First-principles data

| formula | space group | method | remark | result | observed |
|---|---|---|---|---|---|
| tetragonal MoO(SO4) | P4/n, No. 85 | HSE06 | - | theoretical minimum vertical gap between the valence and conduction bands 1.79 eV | - |
| orthorhombic strontium cyanamide | Pnnm, No. 58 | HSEsol | - | theoretical minimum vertical gap between the valence and conduction bands 5.66 eV; theoretical electronic band gap Eg with SOC included 5.16 eV; mass density 3.34 g/cm³; decomposition energy ΔEd (compound minus competing phases) 11 meV per atom | - |
| orthorhombic La2BiTh2O3NTe | Pmm2, No. 25 | HSE06 | - | theoretical minimum vertical gap between the valence and conduction bands 0.84 eV; mass density 8.60 g/cm³; decomposition energy ΔEd (compound minus competing phases) 60 meV per atom | - |
| zircon-type scandium phosphate | I4_1/amd, No. 141 | r2SCAN | - | theoretical minimum vertical gap between the valence and conduction bands 5.42 eV | - |
| rhombohedral indium monosulfide | R3m, No. 160 | HSE06+D3 | - | theoretical minimum vertical gap between the valence and conduction bands 1.67 eV; theoretical electronic band gap Eg with SOC included 1.67 eV; mass density 4.81 g/cm³; decomposition energy ΔEd (compound minus competing phases) 28 meV per atom | InS (Pnnm): smallest direct gap 2.44 eV (single crystal, 300 K, optical measurements), density 5.18 g/cm³; InS (β, orthorhombic, Pnnm): band gap 2.07 eV (indirect) |
| Sm2Te3 | Pnma | HSE06+D3 | 4f levels left out | theoretical minimum vertical gap between the valence and conduction bands 0.20 eV | band gap 0.7 eV |
| monoclinic CuNOF4 | Cc, No. 9 | HSE06 | - | theoretical minimum vertical gap between the valence and conduction bands 3.56 eV | - |
| orthorhombic Be2CoTe3 | Imm2, No. 44 | HSE06 | - | theoretical minimum vertical gap between the valence and conduction bands 2.28 eV | - |
| triclinic Rb2Hf3O6(O2) | P-1, No. 2 | HSE06 | - | theoretical minimum vertical gap between the valence and conduction bands 5.59 eV; mass density 6.46 g/cm³; decomposition energy ΔEd (compound minus competing phases) 82 meV per atom | - |
| Cu2CdSiTeSe3 | Cm | HSE06 | - | theoretical minimum vertical gap between the valence and conduction bands 1.38 eV | - |
| InSbS | C2/m | HSE06 | - | theoretical minimum vertical gap between the valence and conduction bands 1.89 eV; theoretical electronic band gap Eg with SOC included 1.34 eV | - |
| tetragonal Cd4Zn3Be13Te20 | P-4m2, No. 115 | HSE06 | - | theoretical minimum vertical gap between the valence and conduction bands 2.04 eV | - |
| tetragonal indium tellurate | P4_2/mnm, No. 136 | HSE06 | - | theoretical minimum vertical gap between the valence and conduction bands 2.56 eV; mass density 6.81 g/cm³; decomposition energy ΔEd (compound minus competing phases) 25 meV per atom | - |
| triclinic InSe3 | P1, No. 1 | r2SCAN+rVV10 | - | theoretical minimum vertical gap between the valence and conduction bands 0.97 eV | - |
| rhombohedral zinc orthovanadate | R-3m, No. 166 | HSE06 | - | theoretical minimum vertical gap between the valence and conduction bands 4.64 eV; mass density 4.88 g/cm³; decomposition energy ΔEd (compound minus competing phases) 50 meV per atom | Zn3V2O8 (Cmce): band gap 2.96 eV (powder, UV-vis absorption edge with integrating sphere); Zn3V2O8 (Cmce): density 5000 kg/m³ |
| triclinic Rb3ReO5 | P-1, No. 2 | r2SCAN0 | - | theoretical minimum vertical gap between the valence and conduction bands 5.40 eV; mass density 4.49 g/cm³ | - |